First-principles data

Formula  Symmetry  Case  lab value  Theory  Remark  Theoretical electronic band gap [eV]
InGa2Al2P5  Imm2  -  -  r²SCAN  -  1.87
Fr3CsBr4Cl4  Amm2  -  -  r²SCAN  -  2.72
strontium aluminum niobium oxide Sr₂AlNbO₆  No. 123  -  -  M05-2X  doubtful: the cell's symmetry or starting geometry may have kept it from a lower structure  5.18
rubidium barium tin telluride Rb₂BaSn₂Te₄  No. 12  same cell size and shape as Cs₂BaSn₂Te₄  -  HSE06  -  1.07
lead tantalum oxide PbTa₂O₆  No. 12  -  -  HSEsol  -  4.15
Nb₄VCrC₂N₄  No. 8  -3% (100) biaxial strain  -  r²SCAN  -  0.00
CdZnHg2STe3  Amm2  -1.6% biaxial strain in the (001) plane  -  HSE06  -  0.64
gallium indium arsenide GaInAs₂  No. 166  -  Ga0.5In0.5As (alloy, F-43m): band gap 0.72 eV (polycrystal, 300 K, direct, n = 5e16 to 2.5e18 cm-3, photoconductivity)  LDA+SOC  -  0.00
tantalum tungsten carbide TaW₂C₂  No. 12  -  -  HISS  -  0.00
HfIr intermetallic  No. 65  -  -  HSE06  -  0.00
tin carbide SnC  No. 136  uniaxial [001] strain of +0.5%  -  HSE06  doubtful: the pseudopotential, basis or grid may have caused an error  2.53
MoGeAs  No. 153  -  -  HSE06  -  0.00
strontium palladium bromide SrPdBr₆  No. 166  -  -  PBEsol  -  0.17
LuSbO4  I41/a  -  -  HSE12s  -  4.59
tantalum tungsten molybdenum nitride TaWMo₂N₄  No. 38  -  -  r²SCAN  -  0.00
barium iridium oxide Ba₂IrO₄  No. 139  +0.5% (110) biaxial strain  Ba2IrO4 (I4/mmm): band gap 0.11 eV (film, 295 K, optical absorption edge)  HSE06  -  0.00